Calculated properties

Q: What does PBEsol give for V$_2$HfMoS$_8$ [Cmmm]?
A: The calculated E$_{gap}$ is 0.00 eV.

Task: estimate the PBE result for CuAlO$_2$ [R3m] (under 4.5 GPa pressure) (remark: doubtful).
Answer: directional harmonic mean hole mass ⟨1/m$_h$*⟩⁻¹ 2.125 m0
Experiment gives CuAlO2 (delafossite 3R, R-3m) at ambient pressure a hole mass of 0.9 m_e (single crystal, in the basal plane, 300 K, ARPES).

Q: What does PBEsol give for ordered In$_{0.5}$Al$_{0.5}$Sb [Cm] (uniaxially strained by -1% along [001])?
A: The directional harmonic mean hole mass ⟨1/m$_h$*⟩⁻¹ is 0.110 m0, the strain energy per atom is 0.542 meV atom⁻¹ and the applied uniaxial stress (σ > 0 for tension) is -0.542 GPa.

Q: What does PBE give for ordered Si$_{0.5}$Ge$_{0.25}$Sn$_{0.25}$ [Pmm2] (under biaxial strain of +1% in the (001) plane)?
A: The frequency of the lowest Γ-point optical mode (negative values denote imaginary frequencies) is 81.48 cm⁻¹.

Task: estimate the r2SCAN result for ordered Ge$_{0.125}$Si$_{0.875}$ [Pm].
Answer: frequency of the lowest Γ-point optical mode (negative values denote imaginary frequencies) 90.53 cm⁻¹

Q: What does PET-OMAD-S (machine-learned potential) give for spinel Ge$_3$N$_4$ (uniaxially strained by +1.5% along [001])?
A: The strain energy per atom is 1.902 meV atom⁻¹ and the applied uniaxial stress (σ > 0 for tension) is 4.064 GPa.

Task: estimate the MACE-MPA-0 (machine-learned potential) result for BiTaSe4 [Cmmm] (remark: without LO-TO splitting).
Answer: highest Γ-point phonon frequency 216 cm⁻¹

Task: estimate the PBEsol result for CrCS [Pmn2$_1$].
Answer: longest S bond length in the first coordination shell 1.715 Å